Calculated properties

Task: estimate the HSE06@PBE result for Ag2BaSe2 (I4/mmm) ((001) in-plane biaxial strain of -1%).
Answer: calculated Eg (direct) 1.565 eV

Task: estimate the HSE06@PBE result for Zn2MgO3 (Cmc21) (Cmc21 atomic arrangement with 33% mixed pairs).
Answer: calculated Eg (direct) 3.204 eV
In the lab, Zn2MgO3 (alloy, P63mc) shows a band gap of 3.99 eV (film, optical transmission).

Task: estimate the HSE06@PBE result for B2NP (Amm2).
Answer: calculated Eg (direct) 1.913 eV

Task: estimate the HSE06@PBE result for Al5InP6 (Cm) (-3% [010] uniaxial strain).
Answer: calculated Eg (direct) 2.640 eV

Q: What does PBE0@PBE give for AlB5N6 (R32) ((0001) in-plane biaxial strain of +1%)?
A: The calculated Eg (direct) is 5.859 eV.

Task: estimate the LDA result for ordered Sn0.25Ge0.75Se2 (P-4) (remark: doubtful: it relaxed to a cell whose proportions differ from the given one's by over 8%).
Answer: calculated Eg (direct) 0.767 eV

Q: What does rev-vdW-DF2 give for SnHfO4 (Cmmm) (+3% [100] uniaxial strain)?
A: The calculated Eg (direct) is 1.982 eV.

Q: What does PBE give for a two-dimensional crystal of HfSe2 (-0.5% equibiaxial in-plane strain)?
A: The calculated Eg (direct) is 1.293 eV.

Q: What does r2SCAN give for a sheet of YOBr?
A: The calculated Eg (direct) is 5.439 eV.

Task: estimate the HSE06@PBE result for MoSeS (P-3m1) ((0001) in-plane biaxial strain of +0.8%).
Answer: calculated Eg (direct) 1.075 eV

Q: What does PBEsol0 give for NaYAsBr (R3m) (at 4 GPa)?
A: The calculated Eg (direct) is 3.279 eV.

Task: estimate the GLLB-SC result for AlGa3PAs3 (Amm2) (-1.6% [010] uniaxial strain).
Answer: calculated Eg (direct) 1.296 eV

Q: What does HSE06 give for Zn2SrP2 (P-3m1)?
A: The calculated Eg (direct) is 1.890 eV.
When it is measured, the smallest direct gap is 1.89 eV (powder, diffuse reflectance).

Task: estimate the PBE result for Zn3CdMg2O6 (P3m1) ((11-20) in-plane biaxial strain of +2%).
Answer: calculated Eg (direct) 0.970 eV

Q: What does PBE0@PBE give for MgGeO3 (P4mm) (at 1 GPa)?
A: The calculated Eg (direct) is 4.861 eV.
In the lab, MgGeO3 (Pbca) at ambient pressure shows an optical gap of 5.68 eV (polycrystal, 295 K, diffuse reflectance).

Q: What does BLYP give for NaScSn2O6 (I-42m)?
A: The calculated Eg (direct) is 1.363 eV.

Task: estimate the LDA result for ZnSiN2 (R-3m) ((0001) in-plane biaxial strain of -2%).
Answer: calculated Eg (direct) 2.826 eV

Q: What does GW (G0W0 from LDA) give for PbCsClBr2 (P4/mmm)?
A: The calculated Eg (direct) is 2.951 eV.
Measurements on PbCsClBr2 (alloy, Pnma) find a band gap of 2.59 eV.

Q: What does HSE06@PBE give for Be3B2O6 (P42/mnm) (-2% uniaxial strain along [100])?
A: The calculated Eg (direct) is 9.964 eV.

Q: What does HSE06 give for PbGeSSe (Pmn21) (applied [001]–[100] shear of +1.5%)?
A: The calculated Eg (direct) is 0.737 eV.

Task: estimate the PBE+D3(BJ) result for Se (P3121) ((0001) in-plane biaxial strain of -1%).
Answer: calculated Eg (direct) 0.402 eV
In the lab, unstrained Se (P3221) shows a smallest direct gap of 1.95 eV (at an unstated temperature).

Q: What does PBE0@PBE give for SnGeF8 (C2/m) (+2% uniaxial strain along [010], other dimensions held)?
A: The calculated Eg (direct) is 6.675 eV.

Q: What does LDA give for Ba2SiN2Cl2 (C2/m) (using the Sr2SiN2Cl2 cell parameters)?
A: The calculated Eg (direct) is 3.182 eV.

Q: What does PBE0@PBE give for Si2CGe (I-42d) (-0.75% biaxial strain in the (100) plane)?
A: The calculated Eg (direct) is 1.609 eV.